DFT results

Formula; Space group; Case; Functional; Remark; Result; experimental value
BaMnPtO6; P312; -; DFT-PBEsol; doubtful: the moment doesn't fit the electron count, so bands are partly filled on this k-mesh; largest spin moment on one atom 1.701 μB; -
TlNaFr2Cl6; Fm-3m; neutral thallium-on-sodium antisite, simulation box of 40 atoms; r2SCAN-L; -; "calculated widest gap near the Fermi level 2.473 eV; calculated gap between filled and empty levels 1.639 eV"; -
Zr2Hf6CN7; Pmmm; neutral zirconium vacancy defect (next to 2 C and 4 N), supercell size: 32 atoms, reference: pure elements; r2SCAN+SOC; doubtful: it includes the strain energy of another functional's geometry; formation energy 3.44 eV; -
Sr2MgSb2; Cmc21; (110) surface, 9.2 Å film; HSEsol; -; ionization potential 3.37 eV; -
Fe4Pt2Pd5Ni5; Cm; -; DFT-r2SCAN; doubtful: it includes the strain energy of another functional's geometry; formation energy -0.16 eV/atom; -
In2Ba2O5; Ima2; silicon incorporated on the indium sublattice (6-fold site), 1 of 8 replaced; DFT (LDA); -; "calculated widest gap near the Fermi level 0.469 eV; calculated gap between filled and empty levels 0.000 eV"; In2Ba2O5 (Ima2): optical gap = 2.94 eV (at an unstated temperature, by diffuse reflectance spectroscopy, on a polycrystal)
AlGa4Sc3As8; Pm; -; DFT-r2SCAN; doubtful; hole mass (harmonic mean over directions) 0.236 m_e; -
SnCu2MgSe4; P-42m; -; DFT-PBEsol; -; bulk modulus 61 GPa; -
GaRh3(111); Pm-3m; 13.1 Å thin film; HSE12s; -; calculated band gap 0.00 eV; -
Al3In2P5; C2; germanium incorporated on the indium sublattice, 1 of 6 replaced; DD-r2SCANH; -; "calculated widest gap near the Fermi level 1.737 eV; calculated gap between filled and empty levels 0.598 eV; net spin moment of the cell 1 μB; largest spin moment on one atom 0.142 μB"; -
Ti3Ga2N; P4132; neutral Ti vacancy, 24-atom cell; r2SCAN+SOC; -; density of states within about 0.4 eV of the Fermi level 0.611 states/eV per atom; -
Zn2Cu4Y(100); I4/mmm; 9.5 Å thin film; HISS; -; work function 4.08 eV; -
Ag2CuLiCl4; I-42m; -; DFT-PBEsol; -; volume 22.3 Å³/atom; -
ZnCdGePbAs4; C2; -; v2-sregTM; -; density of states within about 0.4 eV of the Fermi level 0.164 states/eV per atom; -
BaHSI; P63mc; neutral oxygen interstitial, simulation box of 32 atoms; DFT-HSE06; -; "calculated widest gap near the Fermi level 4.460 eV; calculated gap between filled and empty levels 4.460 eV"; -
AlZn; P4/nmm; neutral oxygen interstitial, Al-rich environment, 32 atoms per supercell; SevenNet-0 (machine-learned potential); -; formation energy -3.20 eV; -
Ni5PtGeSi5; Pm; -; DFT-r2SCAN; -; density of states within about 0.4 eV of the Fermi level 0.265 states/eV per atom; -
NiPtNb2; P4/mmm; palladium incorporated on the nickel sublattice, 1 of 8 replaced; DFT-r2SCAN; -; density of states within about 0.4 eV of the Fermi level 0.691 states/eV per atom; -
SnMoTi; I4/mmm; -; SevenNet-0 (machine-learned potential); -; volume 19.9 Å³/atom; -
AlAuLa(100); Imm2; 9.2 Å thin film; DFT-HSE06; doubtful: it includes the strain energy of another functional's geometry; surface energy 1.25 J/m2; -
SnRuCe; C2/m; -; DFT-r2SCAN; -; "lattice constant a 11.83 Å; lattice constant b 4.827 Å; lattice constant c 5.002 Å; density 8.706 g/cm³; mean distance to the nearest neighbour 2.412 Å; β of the conventional cell 106.0 °"; a = 11.565, b = 4.759, c = 10.222 Å (monoclinic CeCoAl-type superstructure, doubled along c, single crystal, 325 K, single-crystal x-ray diffraction, on the paper's own axes)
In2ZnPdPt2Hf3; -; (010) slab, ~13 Å slab cut parallel to {10-10} of the hexagonal parent structure, with Cd occupying the outermost In sites; vdW-DF-cx; -; density of states within about 0.2 eV of the Fermi level 0.744 states/eV per atom; -
AlBa2; I4/mmm; lead incorporated on the aluminum sublattice, 1 of 9 replaced; PET-MAD-S 1.6 (machine-learned potential); -; substitution energy -1.30 eV; -
SnPt3La2; P63/mmc; -; WC; -; density of states within about 0.4 eV of the Fermi level 0.706 states/eV per atom; -